Crystal  Symmetry  System  Theory  Remark  Cell volume per atom [A^3/atom]  observed
BaPbSn<sub>2</sub>O<sub>6</sub>  P4/nbm  -  DFT-PBE  -  14  -
HfTaNb<sub>4</sub>N<sub>6</sub>  Pm  -  DFT-r2SCAN  -  11  -
Hf2ZrTiO8  P-42m  -2.4% biaxial strain in the (001) plane  MACE-MPA-0 (machine-learned potential)  -  11  -
In<sub>3</sub>GaPAs<sub>3</sub>  Pm  -  PET-MAD-S 1.6+D3(BJ) (machine-learned potential)  -  26  -
Ta<sub>2</sub>CN  P-6m2  uniaxial strain ∥ [0001]: -1.2%  SCAN  -  11  -
HfPtSi<sub>2</sub>  Pmc2<sub>1</sub>  -2.4% equibiaxial strain in (010)  DFT (LDA)  doubtful: it relaxed to a cell whose proportions differ from the given one's by over 8%  15  -
NaLi<sub>2</sub>  Fd-3m  P = 2.5 GPa  DFT-PBE  -  23  -
As<sub>3</sub>N<sub>5</sub>  Imm2  -1.2% equibiaxial strain in (100)  r2SCAN+rVV10  -  11  -
Si<sub>5</sub>C<sub>4</sub>Ge  Cm  +2.4% equibiaxial strain in (001)  PET-OMAD-S (machine-learned potential)  -  12  -
CdAlS<sub>2</sub>Cl  P2/m  -  DFT (LDA)  -  22  -
HgMgSe<sub>2</sub>  P6<sub>3</sub>mc  -  DFT-PBEsol  -  28  -
Ti3Co3GeSi2  P-62m  -  SevenNet-0 (machine-learned potential)  -  13  -
In<sub>6</sub>O  R-3m  -  DFT-r2SCAN  -  31  -
LuGaPAs  Pmm2  +0.8% equibiaxial strain in (010)  DFT-PBE  -  27  -
HfTiSi<sub>2</sub>  Cmmm  -  PET-MAD-S 1.6 (machine-learned potential)  -  16  -
Sr2RuSnO6  I4/m  +4.5% uniaxial strain along [110]  DFT-PBEsol  -  13  -
MgSnPbBr<sub>6</sub>  P312  P = 4 GPa  DFT (LDA)  -  28  -
AgCo<sub>2</sub>AlO<sub>4</sub>  C2/m  -  DFT-PBEsol  -  10  -
RbYCdN<sub>2</sub>  Ima2  -  PET-MAD-S 1.6 (machine-learned potential)  -  25  -
B2 ScAl  -  -  DFT (LDA)  -  18  -
Ag  Fm-3m  -  DFT-PBEsol  doubtful  17  volume = 17.06 Å³/atom (diffraction)
ordered Cs$_{0.5}$Na$_{0.5}$Cl  No. 166  -  PET-OMAD-S (machine-learned potential)  -  30  -
Ba<sub>3</sub>Ti<sub>2</sub>SnO<sub>9</sub>  Cmmm  -  PBEsol+U  -  13  -
Na<sub>3</sub>TaNb<sub>2</sub>O<sub>9</sub>  P-3m1  P = 5 GPa  PET-OMat-S (machine-learned potential)  -  12  -
cubic ZrO<sub>2</sub>  Fm-3m  P = 6 GPa  rigid-ion Morse (force field)  -  11  ZrO2 (Fm-3m) at ambient pressure: volume = 10.99 Å³/atom (diffraction)
VSnSe4  P-3m1  -2% uniaxial strain along [11-20]  PBE+D3(BJ)  -  22  -
ScInN<sub>2</sub>  R-3m  +1.2% equibiaxial strain in (0001)  DFT-PBE  -  12  -
InGaN<sub>2</sub>  Pmn2<sub>1</sub>  -  CHGNet 0.3.0 (machine-learned potential)  -  14  -
Ti<sub>2</sub>C  R-3m  -  DFT-PBE  -  13  -
ScAs  F-43m  -  MACE-MPA-0 (machine-learned potential)  -  29  ScAs (Fm-3m): volume = 20.39 Å³/atom (diffraction)
B1 ZrN  -  uniaxial strain ∥ [001]: -2.4%  rSCAN  -  12  unstrained ZrN (Fm-3m): volume = 11.99 Å³/atom (diffraction)
Li2O  Pn-3m  -  DFT-PBE  -  12  Li2O (Fm-3m): volume = 8.19 Å³/atom (diffraction)